Calculated properties

| Crystal | Symmetry | System | Theory | Remark | Result | lab value |
|---|---|---|---|---|---|---|
| Sc5SiSe4 | I4/m | - | r2SCAN, for the best-conducting or the mean polarisation | above a zero of ε1 at 1.53 eV that is too damped to count | lowest plasmon resonance energy (max-conductivity or avg. polarization) 17.91 eV | - |
| In5P3S3 | Pmm2 | - | HSE06 | without LO-TO splitting | top zone-centre optical mode 377 1/cm | - |
| rhombohedral TiScN2 | R-3m | - | r²SCAN | - | E_form -2.1 eV atom⁻¹ | - |
| orthorhombic Ti2RaO5 (011) | Pnma | - | r²SCAN | - | surface energy σ 0.8 J/m2 | - |
| cubic Al2Co | Fd-3m | - | phonons alone in r2SCAN, at 300 K | - | electron mean free path λ (300 K) 5.4 nm; electron-phonon resistivity ρe-ph at T = 300 K 28.22 micro-ohm cm | - |
| BaPd2Ga | Pmmn | - | isotropic Eliashberg theory in r2SCAN | - | r2SCAN superconducting transition temperature from isotropic Eliashberg theory 0.0 K | - |
| rhombohedral GaYO3 | R-3 | - | r²SCAN | - | calculated band gap Eg 4.7 eV | - |
| cubic perovskite HfPbO3 (100) | - | - | r²SCAN | perhaps lowered by a distortion | surface energy σ 1.1 J/m2 | - |
| orthorhombic Ga2Ba3Ge2 | Immm | - | anisotropic Eliashberg theory in r2SCAN | - | Tc (anisotropic Eliashberg, r2SCAN, any SOC correction included) 0.2 K | - |
| MgZr3 | Cmcm | - | r²SCAN | - | volume per atom 23 Å^3/atom | - |
| Zr4Cu2In5 | P2/m | - | r²SCAN | - | total magnetic moment per atom 0.0 Bohr magnetons per atom | - |
| PdAl4Si | R-3m | - | r²SCAN | - | r2SCAN electron-phonon resistivity at 300 K in the lowest-resistivity direction, including any SOC correction 11.65 micro-ohm cm | - |
| orthorhombic Sn5Pd3Y2 | Cmc2_1 | - | r2SCAN, with independent particles | - | 193 nm k value of the film 2.15; film refractive index at 193 nm 1.30 | - |
| orthorhombic Pr3O4Br | Cmcm | - | r²SCAN | - | volume per atom 20 Å^3/atom | - |
| orthorhombic Cu2GeTe2Se | Cmc2_1 | temperature: 300, mass of: Ge, mass: 28.1 | Boltzmann equation in r2SCAN, with Ge's mass set to 28.1 | - | mean relative phonon linewidth at 300 K (BTE, r2SCAN, one element's mass changed) 1.67 %; share of κ_lat due to interband phonon tunnelling at 300 K (r2SCAN, Boltzmann equation, mass substitution on one element) 2.05 %; r2SCAN BTE 4ph share of heat-carrying phonon scattering at T = 300 K with mass substitution on one element 13.0 %; phonon mean free path at 50% cumulative lattice thermal conductivity at 300 K (BTE, r2SCAN, one element's mass changed) 78.9 nm | - |
| tetragonal HfGeSe | P4/nmm | - | r²SCAN | - | crystal density 9.74 g cm⁻³; signed distance to the hull of all other phases (positive above) -30 meV per atom; cohesion energy 5.33 eV atom⁻¹; N(EF) 0.11 per eV per atom | density 9.8 g/cm³ (tetragonal, X-ray density from lattice parameters) |
| Ti2ON2 | P1 | - | DD-r2SCANH | - | calculated band gap Eg 2.0 eV | - |
| orthorhombic La2Ca2O5 | Cmce | - | MPB, on r2SCAN with the gap of HSE06 | - | short-wavelength limit of anomalous group-velocity dispersion in a waveguide 590 nm | - |
| tetragonal In8NiMg2 (113) | P4/mmm | spin polarization neglected | r²SCAN | - | workfunction 3.9 eV | - |
| tetragonal Nd3S4 | I4/mmm | - | r²SCAN | - | volume per atom 27 Å^3/atom | Nd3S4 (I-43d): volume 22.13 Å³/atom (diffraction) |
| MgCrVO4 | Imma | - | r2SCAN+U | - | G 73 GPa; Young's modulus E 192 GPa | - |
| chalcopyrite ZnSiAs2 | - | - | r²SCAN | - | lattice thermal conductivity along the most conductive direction at 300 K (BTE, r2SCAN) 22.56 W/(m·K) | - |
| Ca2SnO4 | Pbam | - | DD-RSH-CAM with spin-orbit coupling | - | calculated band gap Eg 5.9 eV | band gap 5.05 eV |
| trigonal Zn2MoHf3 (10-12) | P-3m1 | - | r²SCAN | - | surface energy σ 2.3 J/m2 | - |